Computed values

In experiments on undoped MgSiAs2 (I-42d), the band gap is 1.83 eV. At the r²SCAN level, a substitutional Sn impurity at the Mg site in chalcopyrite magnesium silicon arsenide (1 out of 10) shows a calculated widest gap near the Fermi level of 0.960 eV and a calculated gap between filled and empty levels of 0.018 eV.
According to rSCAN, trigonal RaCd<sub>2</sub>P<sub>2</sub> in P-3m1 has a calculated widest gap near the Fermi level of 0.925 eV and a calculated gap between filled and empty levels of 0.925 eV.
When undoped ZnSnO3 (R3c) is measured, the band gap is 3.4 eV. At the LC-ωPBE level, a substitutional vanadium impurity at the Sn site in LiNbO3-type zinc tin trioxide in R3c (1 out of 8) (remark: doubtful: the run may have ended in a false, metastable or unconverged electronic or spin state) shows a calculated widest gap near the Fermi level of 2.266 eV and a calculated gap between filled and empty levels of 0.000 eV.
According to r²SCAN, Se substituting for As (next to 3 Al and 1 In) in InAl2As3 in Cmc21 (16.7% Se) has a calculated widest gap near the Fermi level of 1.342 eV and a calculated gap between filled and empty levels of 0.000 eV.
At the HSE06 level, a neutral missing Ga atom (site 1 of 3) in rhombohedral ordered Ga<sub>0.375</sub>Al<sub>0.625</sub>P in R3m (calculated in a cell of 48 atoms) shows a calculated widest gap near the Fermi level of 1.022 eV and a calculated gap between filled and empty levels of 0.000 eV.
According to HSE06, a substitutional N impurity at the O site (site 2 of 2) in monoclinic CuAsO<sub>4</sub> in C2/c (N doping level: 6.25%) has a calculated widest gap near the Fermi level of 2.375 eV, a calculated gap between filled and empty levels of 2.375 eV, a net spin moment of the cell of 1 μB and a largest spin moment on one atom of 0.830 μB.
According to HSE06, a substitutional Cl impurity at the S site (site 2 of 3) in monoclinic Pb<sub>7</sub>S<sub>3</sub>Se<sub>4</sub> in Cm (1 out of 9) has a calculated widest gap near the Fermi level of 0.737 eV and a calculated gap between filled and empty levels of 0.000 eV.
According to HSE06, rhombohedral ZrGe<sub>2</sub>N<sub>4</sub> in R3m has a calculated widest gap near the Fermi level of 2.073 eV and a calculated gap between filled and empty levels of 2.073 eV.